BiGa(BO3)2 (space group C2) by DD-RSH-CAM with spin-orbit coupling -> calculated DD-RSH-CAM minimum direct gap minus fundamental gap 0.45 eV
AuGa (space group Pnma) by DFT (r2SCAN) -> atomic volume 17.7 Å³/atom; vs lab value: volume 17.14 Å³/atom (diffraction)
NaGa2Hf2N5 (space group P63mc) by DFT (r2SCAN) -> density 8.01 g cm⁻³, E_hull (compound itself excluded from the hull) 50 meV/atom, cohesive energy (E_coh) 5.55 eV/atom
(11-20)-oriented Ti4Mn2CoSn surface (space group R-3m) by DFT (r2SCAN) -> WF 4.15 eV
Ir6BeGa4Al (space group P4mm) by DFT (LDA) -> ΔEf -0.54 eV/atom
barium thorium oxide (BaThO3) (space group R-3) by r2SCAN+rVV10 -> density 7.22 g cm⁻³, E_hull (compound itself excluded from the hull) 83 meV/atom, cohesive energy (E_coh) 7.03 eV/atom; vs lab value: BaThO3 (phase not stated): density 7.66 g/cm³
MnNi2 (space group Immm), (103) surface by DFT (r2SCAN) -> γ_surf 2.10 J/m2
ZnSnClF3 (space group R3m) by r2SCAN+rVV10 -> calculated Eg 4.57 eV
Bi10Cu11Sb2S23 (space group Pm) by DFT (r2SCAN) -> ΔEf -0.32 eV/atom
InHf2ZrS6 (space group R-3) by r2SCAN+rVV10 -> net magnetic moment μ 0.00 μ_B/atom
(132)-oriented Zr5Al13Ge2 surface (space group I4/m) by DFT (r2SCAN) -> WF 3.99 eV
Zn2Ge3O8 (space group Cc) by DFT (r2SCAN) -> bulk elastic modulus 186 GPa
Cr2ZrO8 (space group Pmn21) by DFT (r2SCAN) -> bulk elastic modulus 28 GPa
CuBS2 (space group I-42d) by an optimally tuned hybrid with spin-orbit coupling -> calculated Eg 2.94 eV; vs lab value: optical gap 3.61 eV (at an unstated temperature, by diffuse reflectance, on a powder)
Ca4Bi2O9 (space group P-3c1) by DFT (r2SCAN) -> ΔEf -2.25 eV/atom
CuPd(HCO3)(NO3)3 (space group P21), (100) surface by r2SCAN+U+rVV10 -> ionization potential 6.79 eV
NaLuO2 (space group R-3m) by r2SCAN+rVV10 -> density 7.38 g cm⁻³, cohesive energy (E_coh) 5.94 eV/atom
K2Zn13Te14 (space group Cmm2) by r2SCAN+rVV10 -> atomic volume 29.1 Å³/atom
CsRb2CaH5 (space group Immm) by r2SCAN+rVV10 -> calculated direct gap Eg^dir 3.38 eV
Mg4Zn4P12ON24 (space group R3m) by derived from HSE06, and from the study of self-trapping (r2SCAN+rVV10, with the carrier's self-interaction removed), with any spin-orbit correction -> calculated band gap (including any spin-orbit correction) minus the self-trapped hole level depth 1.56 eV
HfTa2N5 (space group Cmcm) by DFT (r2SCAN) -> density 9.53 g cm⁻³, E_hull (compound itself excluded from the hull) 176 meV/atom, cohesive energy (E_coh) 7.00 eV/atom, density of states at the Fermi level 0.40 per eV per atom
NaLiMgSn2Se4 (space group R3m) by G0W0 from r2SCAN (with r2SCAN's spin-orbit coupling added) -> calculated min. direct gap (G0W0, incl. SOC) 1.53 eV, calculated G0W0+SOC direct–fundamental gap difference 0.05 eV
chalcopyrite BeSnAs2 by r2SCAN+rVV10 -> density 5.24 g cm⁻³, E_hull (compound itself excluded from the hull) -77 meV/atom, cohesive energy (E_coh) 3.62 eV/atom
SrHfGe2O7 (space group C2) by DD-r2SCANH with spin-orbit coupling -> calculated Eg 7.28 eV
In31TcO31N (space group Cm) by DFT (r2SCAN) (remark: the magnetic order is undecided) -> net magnetic moment μ 0.05 μ_B/atom
domeykite (copper(I) arsenide), (110) face by RPBE -> DFT-RPBE adsorption energy Ead of molecularly adsorbed O2 -0.74 eV
Ti16Os16Ir16Ga15Ge (space group Fmm2), interstitial H atom (H_i) by DFT (r2SCAN) -> H–host binding energy for a single guest atom -0.87 eV, effective volume of one added hydrogen atom 4.3 Å³, Δμ_tot of the cell upon incorporation of a single H atom 0.00 μ_B
CsNaSnSi5As6 (space group P21/m) by DFT (r2SCAN) -> ΔEf -0.28 eV/atom
Rb2CaBr2F2 (space group I4/mmm) by r2SCAN+rVV10 -> ΔEf -2.88 eV/atom
Cd9Te7Se2 (space group F-43m) by r2SCAN+rVV10 -> net magnetic moment μ 0.00 μ_B/atom
(104)-oriented Mg4AgPb3 surface (space group P4/mmm) by RPBE -> DFT-RPBE OH adsorption energy -1.07 eV, Cl adsorption energy (RPBE) -1.41 eV, ΔE(*Cl) − ΔE(*OH) (GGA-RPBE) -0.34 eV
WMnFeAl (space group F-43m) by DFT (r2SCAN) -> rigidity modulus 165 GPa, E 409 GPa